Calculated properties

DFT-HSE06 predicts that CaLuAlO4 (Pnma) has a formation energy per atom of -3.31 eV per atom.

DFT-r2SCAN predicts that Re5RuN2 (Pmc2_1, no. 26) has an E_surf for the lowest-energy termination of the most easily formed face in the N-rich limit of 1.02 J/m² and a work function Φ for the most stable facet and termination at the N-rich limit of 6.39 eV.

DFT-r2SCAN gives orthorhombic neodymium gallium oxide an atomic volume of 11.6 Å³ per atom. Measurements on it find a volume of 11.44 Å³/atom (diffraction).

DFT-r2SCAN gives Ca2Mg3AgAs4 (P-3m1, no. 164) an atomic volume of 23.0 Å³ per atom.

DFT-r2SCAN predicts that RbV3O8(100) surface (P2_1/m, no. 11) has an ionization potential of 6.07 eV.

DFT-r2SCAN predicts that FeGa5 (I4/mcm, no. 140) has an atomic volume of 16.0 Å³ per atom.

r2SCAN+U gives CsCoGeO4 (Pna2_1, no. 33) an atomic volume of 18.0 Å³ per atom.

DFT-r2SCAN predicts that Ba2CrS4 (Pnma) has a modulus of elasticity in shear of 17 GPa and a Young's modulus (Y) of 44 GPa.

r2SCAN+rVV10 predicts that the (001) surface of Ag2CdSnSeS3 (Cm) has an E_surf of 0.38 J/m².

DFT-r2SCAN gives TiGe2O6(110) surface (C2/c, no. 15) an E_surf of 0.64 J/m².

r2SCANh predicts that K24Ir8O33 (Fmm2, no. 42) has a theoretical band-gap energy of 1.32 eV.

DFT-r2SCAN gives BaScSiO4F (C2/c, no. 15) a density of 4.32 g/cm^3, an energy above the lowest-energy combination of other phases of 62 meV atom⁻¹ and an E_coh of 6.40 eV per atom.

r2SCAN+rVV10 predicts that Hg2TaF6 (P-31m, no. 162) has an atomic volume of 16.1 Å³ per atom.

r2SCAN+rVV10 predicts that the (100) facet of tolovkite (IrSbS) (P2_13, no. 198) has an ionization potential of 5.15 eV.

DFT-r2SCAN gives YHfIr2 (Fm-3m, no. 225) a formation energy per atom of -0.86 eV per atom.

DFT-r2SCAN gives Sc2CuAu(331) surface (Fm-3m, no. 225) a work function φ of 3.39 eV.

DFT-r2SCAN gives Ca7BeNb8F48 (P1, no. 1) a formation energy per atom of -3.57 eV per atom.

DFT-r2SCAN predicts that the (0001) surface of MnNi5Ge3 (P63/mcm) has an E_surf of 1.34 J/m².

DFT-HSE06 predicts that PdHf3V8O24 (P-1, no. 2) has a maximum atomic magnetic moment μ_max of 0.71 μ_B, a magnetization of 0.00 T and a lowest energy among non-FM spin configurations, referenced to FM of -3.2 meV per magnetic atom.

DFT-HSE06 predicts that marcasite-type ruthenium diarsenide has an atomic volume of 16.5 Å³ per atom. As measured, it has a volume of 16.61 Å³/atom (diffraction).

DFT-r2SCAN gives NiTi2Te4 (P2_1/m, no. 11) a density of 6.47 g/cm^3, an E_coh of 3.94 eV per atom and a N(EF) of 0.43 per eV per atom.

DFT-r2SCAN predicts that Ir2CuB (Cmcm, no. 63) (slab: large) (remark: +0.69 eV on another face) has an E_ads(H2O) − E_ads(NH3) (r2SCAN) of 0.25 eV.

r2SCAN+rVV10 predicts that Ag at an interstitial site (Ag_i) in Cd30SnSe16S16 (Cm, no. 8) has a volume change on inserting one Ag atom of 32.2 Å3 and a change in the cell's net magnetic moment due to a single silver interstitial of 0.88 μ_B.

r2SCAN+rVV10 gives YInTe2 (R-3m, no. 166) a modulus of elasticity in shear of 22 GPa and a Young's modulus (Y) of 54 GPa.

DFT-r2SCAN predicts that Pd3Ga (P63/mmc) has an atomic volume of 14.7 Å³ per atom.

r2SCAN+rVV10 gives MgWN2 (R3m, no. 160) a modulus of elasticity in shear of 206 GPa and a Young's modulus (Y) of 497 GPa.

DFT-r2SCAN predicts that Ti2AgC (R-3m, no. 166) has a density of 6.27 g/cm^3, an energy above the lowest-energy combination of other phases of 31 meV atom⁻¹, an E_coh of 5.51 eV per atom and a N(EF) of 0.48 per eV per atom.

r2SCAN+rVV10 gives VO(SeO3)F (P2_1, no. 4) a formation energy per atom of -1.81 eV per atom.

r2SCAN+rVV10 gives Zr2Al3C3Bi2 (P63/mmc) a net spin moment of 0.00 μB/atom.

r2SCAN+rVV10 gives Sr2La5O3N4 (I4/mmm, no. 139) a bulk modulus B of 123 GPa.

r2SCAN+rVV10 gives the (110) facet of ZnTiN2 (zinc titanium nitride) (Pna2_1, no. 33) an ionization potential of 4.93 eV.

DFT-r2SCAN gives Nb3GaSi5(10-11) surface (P3_121, no. 152) an E_surf of 2.22 J/m².